DFT (PBE) run on FeCo3B2 in No. 42 finished: average volume per atom = 8.8 Å^3/atom
SevenNet-l3i5 (machine-learned potential) run on Si2Te3S in C2 finished: average volume per atom = 32.8 Å^3/atom
DFT (PBEsol) run on LiTaO3 in No. 99 finished: average volume per atom = 12.3 Å^3/atom; vs experimental value: LiTaO3 (R3c): volume = 10.56 Å³/atom (diffraction)
PET-MAD-S 1.6 (machine-learned potential) run on IrSbS in Pmn21 finished: average volume per atom = 19.5 Å^3/atom; vs experimental value: IrSbS (Pca21): volume = 18.23 Å³/atom (diffraction)
r2SCAN+D3(BJ) run on AgBiOCl2 in No. 63 finished: average volume per atom = 20.9 Å^3/atom
MACE-MPA-0 (machine-learned potential) run on Zn2NCl in No. 33 finished: average volume per atom = 17.7 Å^3/atom
PET-MAD-S 1.6 (machine-learned potential) run on Bi2O2Se in No. 139 finished: average volume per atom = 18.6 Å^3/atom; vs experimental value: volume = 18.49 Å³/atom (diffraction)
PET-OMat-S (machine-learned potential) run on Hg2Mg3S4Se in No. 160 finished: average volume per atom = 25.3 Å^3/atom
DFT (PBEsol) run on PtGe2 in No. 58 finished: average volume per atom = 17.4 Å^3/atom; vs experimental value: volume = 17.39 Å³/atom (diffraction)
DFT (PBE) run on Hf2Ti2CN3 in No. 166 finished: average volume per atom = 10.9 Å^3/atom
PET-OMat-S (machine-learned potential) run on IrCuAl2 in No. 67 finished: average volume per atom = 13.6 Å^3/atom
MACE-MPA-0 (machine-learned potential) run on Co2NiSi6 in Immm finished: average volume per atom = 13.1 Å^3/atom
GFN1-xTB (tight binding) run on diamond-cubic Ge finished: average volume per atom = 24.4 Å^3/atom; vs experimental value: volume = 22.63 Å³/atom (diffraction)
PET-MAD-S 1.6 (machine-learned potential) run on PbSi5GeC5 in No. 8 finished: average volume per atom = 13.1 Å^3/atom
EAM (force field) run on Fe2CoNi in No. 123 (remark: doubtful: it relaxed to a cell whose proportions differ from the given one's by over 8%) finished: average volume per atom = 11.5 Å^3/atom
DFT (PBE) run on Mg2SO in No. 123 finished: average volume per atom = 14.2 Å^3/atom